Simulation summary

crystal & symmetry & case & theory & remark & result & experiment \\
\hline
LuNbO$_4$ (lutetium niobate) & Cmcm, orthorhombic & - & HISS & - & calculated E$_g$^dir 6.636 eV & - \\
MgHg$_2$Te$_3$ & I$\bar{4}$m2, tetragonal & - & PBEsol & without LO-TO splitting & ω$_{max}$(Γ) 254 1/cm & - \\
HfTeH2 & R3m & - & vdW-DF-cx & - & V/N 13.6 A^3/atom & - \\
V$_2$Mo & I4/mmm, tetragonal & - & OFR2 & doubtful: it includes the strain energy of another functional's geometry & formation energy per atom -0.09 eV per atom & - \\
La$_2$CoNiO$_6$ & R$\bar{3}$, rhombohedral & +2.4% shear strain between [11-20] and [1-100] & HISS & - & largest single-site spin moment (m$_{max}$) 1.695 μ_B; strain energy E$_s$ 1.557 meV per atom; stress in shear 1.883 GPa & - \\
MgI2 & P63mc & - & rev-vdW-DF2 & - & V/N 34.2 A^3/atom & MgI2 (P-3m1): volume 34.18 Å³/atom (150 K, diffraction) \\
Sc$_3$In$_2$AlN$_6$ & P$\bar{3}$m1, trigonal & - & r2SCAN+rVV10 & - & V/N 11.2 A^3/atom & - \\
SrIrAl$_4$Si$_2$ & P4/mmm, tetragonal & - & r²SCAN & - & ρ(300 K) 28.8 μΩ-cm & - \\
ilmenite-type nickel titanium oxide & - & +1.5% uniaxial strain along [1-100] & PET-OMat-S (machine-learned potential) & not the ground state; without LO-TO splitting & ω$_{max}$(Γ) 678 1/cm & unstrained NiTiO3 (R-3): highest zone-centre phonon 705 cm⁻¹ (powder, Raman spectroscopy) \\
Rb$_2$Na$_2$SeTe & P4mm, tetragonal & - & r2SCAN0 & - & calculated band gap 3.72 eV & - \\
CoPt$_8$ & I4/mmm, tetragonal & - & HSE03 & - & density of states within about 0.2 eV of the Fermi energy 0.690 states/eV per atom; electron spin polarization in an energy window around E$_F$ 1.05 %; largest single-site spin moment (m$_{max}$) 2.524 μ_B & - \\
ScPdGaAl4 & P4/mmm & - & PBEsol & - & density of states within about 0.2 eV of the Fermi energy 0.305 states/eV per atom; polycrystalline shear modulus in the Voigt-Reuss-Hill approximation 58.91 GPa; Hill-averaged Young's modulus 147.9 GPa; elastic stiffness constant C$_{11}$ 205.7 GPa; elastic stiffness constant C$_{12}$ 30.33 GPa; elastic stiffness constant C$_{13}$ 60.67 GPa & - \\